Computed values

Compound & Symmetry & Case & experimental value & Theory & Remark & Result \\
\hline
hexagonal SiHF$_{3}$ & P6$_{3}$, no. 173 & at 2 GPa & - & DD-r²SCANH+SOC & - & calculated E$_{g}$ (direct) 14.53 eV \\
tetragonal Ni$_{2}$Ca$_{2}$O$_{5}$ & P4/mmm, no. 123 & +3.6% biaxial strain parallel to (110), zero out-of-plane strain & - & hybrid DFT (HSE06) & doubtful & calculated E$_{g}$ (direct) 0.817 eV \\
α-Y$_{2}$Si$_{2}$O$_{7}$ & P$\bar{1}$, no. 2 & uniaxial strain ε = -0.5% along [001] & - & optB88-vdW & - & calculated E$_{g}$ (direct) 4.991 eV \\
orthorhombic PdCs$_{2}$F$_{3}$I & Amm2, no. 38 & - & - & hybrid DFT (HSE06) & - & calculated E$_{g}$ (direct) 2.602 eV \\
Rb2Li2ZrSe4 & C222 & - & - & DFT (r2SCAN) & - & calculated E$_{g}$ (direct) 2.789 eV \\
monoclinic Zn$_{3}$CdSSe$_{3}$ & Cm, no. 8 & - & - & hybrid DFT (HSE06) & - & calculated E$_{g}$ (direct) 2.197 eV \\
rhombohedral TaAl$_{2}$KO$_{6}$ & R$\bar{3}$, no. 148 & - & - & DFT (r2SCAN) & - & calculated E$_{g}$ (direct) 4.913 eV \\
Sb2AsS2 & C2/m & +2.25% biaxial strain in the (001) plane, other dimensions held & - & HSE06+D3 & - & calculated E$_{g}$ (direct) 0.807 eV; strain energy 5.839 meV atom⁻¹; mean in-plane normal stress in the tension-positive convention 1.685 GPa \\
rhombohedral InMg$_{2}$SbO$_{6}$ & R3, no. 146 & - & - & hybrid DFT (HSE06) & - & calculated E$_{g}$ (direct) 4.209 eV; median photon energy hν for optical transitions 11.38 eV \\
CaZnSSe & R3m & - & - & HSE06@PBE & - & calculated E$_{g}$ (direct) 2.617 eV \\
hexagonal NbLuN$_{2}$ & P6$_{3}$/mmc, no. 194 & - & - & sX-LDA & - & calculated E$_{g}$ (direct) 0.624 eV \\
triclinic PtSCl$_{2}$ & P$\bar{1}$, no. 2 & under biaxial strain of +1.2% in the (100) plane & - & vdW-DF-C09 & - & calculated E$_{g}$ (direct) 1.349 eV \\
rhombohedral AlGa$_{3}$N$_{3}$P & R3m, no. 160 & under biaxial strain of -1.5% in the (0001) plane & - & GW (G0W0@HSE06) & - & calculated E$_{g}$ (direct) 1.224 eV \\
stannite ZnCu$_{2}$GeS$_{4}$ & - & uniaxial strain ε = +3% along [001] & unstrained ZnCu2GeS4 (stannite, I-42m): band gap 2.25 eV (300 K, direct) & hybrid DFT (HSE06) & - & calculated E$_{g}$ (direct) 1.783 eV; median photon energy hν for optical transitions 6.880 eV; strain energy 2.958 meV atom⁻¹; uniaxial stress (tension positive) 1.897 GPa \\
NbSe$_{2}$Cl$_{2}$ & - & atomically thin sheet, +2% in-plane uniaxial strain perpendicular to the shortest lattice vector, other dimensions fixed & - & DFT (r2SCAN) & - & calculated E$_{g}$ (direct) 1.336 eV \\
Na5BiO5 & C2/m & - & - & mBJ & - & calculated E$_{g}$ (direct) 2.773 eV \\
monoclinic C$_{4}$H$_{6}$N$_{6}$O$_{3}$ & C2/c, no. 15 & at 1 GPa & - & DD-RSH-CAM & - & calculated E$_{g}$ (direct) 5.335 eV \\
HgZnTe2 & P3m1 & - & - & LC-ωPBE & - & calculated E$_{g}$ (direct) 5.126 eV \\
baddeleyite-type HfO$_{2}$ & - & +3% shear deformation between [010] and [001] & unstrained HfO2 (monoclinic, P21/c): smallest direct gap 5.61 eV (powder, 300 K, diffuse reflectance) & DD-RSH-CAM & - & calculated E$_{g}$ (direct) 6.803 eV \\
monoclinic In$_{2}$Ge$_{2}$S$_{7}$ & C2/m, no. 12 & - & - & hybrid DFT (HSE06) & - & calculated E$_{g}$ (direct) 0.781 eV \\
high-pressure clinoenstatite (MgSiO$_{3}$) & - & +5.4% shear deformation between [001] and [010] & unstrained MgSiO3 (enstatite, Pbca): band gap 8.8 eV (300 K, normal-incidence specular reflectance) & SCAN0 & - & calculated E$_{g}$ (direct) 7.938 eV \\
tetragonal TiRb$_{2}$BrCl$_{5}$ & I4mm, no. 107 & - & - & DD-r²SCANH & - & calculated E$_{g}$ (direct) 4.656 eV \\
orthorhombic C$_{3}$H$_{5}$I$_{5}$NNb & Pna2$_{1}$, no. 33 & - & - & rVV10 & - & calculated E$_{g}$ (direct) 0.896 eV \\
Li2HgGeS2Se2 & Fmm2 & +1% biaxial strain in the (001) plane & - & hybrid DFT (HSE06) & - & calculated E$_{g}$ (direct) 2.080 eV; strain energy 0.883 meV atom⁻¹; mean in-plane normal stress in the tension-positive convention 0.609 GPa \\